First-principles data

GdKTe2 (R-3m), under uniaxial strain of -0.8% in the [0001] direction / HSE06 / volume 36.3 Å³ per atom [experiment: unstrained GdKTe2 (R-3m): volume = 35.66 Å³/atom (diffraction)]